First-principles data

BLYP predicts that filled skutterudite CeFe4P12 has a formation energy of -0.48 eV/atom.
BEEF-vdW gives Na2Ta4O11 (R-3c, no. 167) a lattice constant a of 6.279 Å and a lattice constant c of 36.964 Å. As measured, it has a = 6.198, c = 36.56 Å (293 K, diffraction).
r2SCAN+rVV10 predicts that nickel orthoborate kotoite has a lattice constant a of 4.440 Å, a lattice constant b of 5.375 Å and a lattice constant c of 8.247 Å. Measurements on it find a = 4.459, b = 5.396, c = 8.297 Å (diffraction, on the paper's own axes).
r2SCAN+rVV10 predicts that C15 GdFe2 (Fd-3m) has a cohesive energy of 4.72 eV per atom.
LAK predicts that hcp holmium has an elastic constant C33 of 95.3 GPa, an elastic constant C44 of 30.3 GPa and an elastic constant C66 of 28.3 GPa. Measurements on it find a C33 of 79.6 GPa (hexagonal, single crystal, 298 K) and a C44 of 25.9 GPa (295 K, measured values compiled by Hearmon).
rev-vdW-DF2 gives K2EuSiSe5 (P21/c, no. 14) (remark: in its own antiferromagnetic order) a net magnetic moment of 0.00 μB/atom.
DFT (r2SCAN) gives galenobismutite (PbBi2S4) an elastic constant C33 of 80.2 GPa, an elastic constant C44 of 31.3 GPa and an elastic constant C66 of 12.2 GPa.
BLYP predicts that monoclinic chromium(III) chloride (remark: it relaxed far from the starting structure) has a lattice constant a of 6.193 Å, a lattice constant b of 10.727 Å, a lattice constant c of 10.755 Å and a cell angle β of 100.60 degrees. As measured, it has a = 5.967, b = 10.332, c = 6.131 Å (single crystal, 293 K, single-crystal X-ray diffraction, on the paper's own axes).
DFT (r2SCAN) predicts that monazite neodymium phosphate has a formation energy of -3.26 eV/atom. In experiments on NdPO4 (P21/c), the formation enthalpy is -1965 kJ/mol (monazite, powder, 298.15 K, high temperature drop solution calorimetry).
r2SCAN0 gives sodium metasilicate (Na2SiO3) (Cmc21, no. 36) a theoretical least direct gap of 7.22 eV.
RPBE gives Ba3Ho2P4S16 (Pbcn) a volume of 27.7 Å³/atom. In the lab, Ba3Ho2P4S16 (Pbcn) shows a volume of 24.58 Å³/atom (293 K, diffraction).
vdW-DF2 gives L21 Mn2VGa a volume of 13.0 Å³/atom. In experiments on Mn2VGa (Fm-3m), the volume is 14.15 Å³/atom (diffraction).
hybrid DFT (HSE06) gives chalcopyrite CuGaS2 (I-42d) a highest phonon at Γ with LO-TO splitting of 396 cm⁻¹.
HSEsol gives bismuthinite (bismuth sulfide) a volume of 24.6 Å³/atom. Experimentally, it has a volume of 25.35 Å³/atom (diffraction).
LAK predicts that half-Heusler HfCoSb (F-43m, no. 216) has a bulk modulus of 139 GPa.
r2SCAN+rVV10 gives Mg3Al2Si3O12 garnet (remark: the highest polar mode's) a TO phonon at Γ of 982 cm⁻¹.
r2SCAN+D3 gives molybdenum oxydichloride (MoOCl2) (C2/m, no. 12) a formation energy of -1.54 eV/atom. In experiments on it, the formation enthalpy is -126 kcal/mol (298 K).
DFT-PBE gives cesium tetrachlorocuprate (Cs2CuCl4) (Pnma, no. 62) a volume of 35.2 Å³/atom. Experiment gives it a volume of 32.85 Å³/atom (diffraction).
r2SCAN0 predicts that PrAlO3 (R-3c) has a lattice constant a of 5.321 Å and a lattice constant c of 12.925 Å. Measurements on PrAlO3 (R-3c) find a = 5.334, c = 12.97 Å (rhombohedral, hexagonal cell).
r2SCAN+rVV10 gives L21 Co2TiSi a lattice constant a of 5.701 Å. In experiments on it, a = 5.743 Å.
PBE+U predicts that sulvanite Cu3VS4 (P-43m, no. 215) (remark: without LO-TO splitting) has a highest zone-center phonon frequency of 436 cm-1.
PBE0 gives hcp cadmium a bulk modulus of 52 GPa. As measured, it has a bulk modulus of 46.7 GPa (300 K).
B3LYP predicts that ruthenium (Ru) has a volume of 13.8 Å³/atom. When Ru (P63/mmc) is measured, the volume is 13.57 Å³/atom (diffraction).
hybrid DFT (HSE06) predicts that thallium cadmium sulfate (Tl2Cd2(SO4)3) (P213, no. 198) has a lattice constant a of 10.524 Å. Experiment gives it a = 10.385 Å (langbeinite).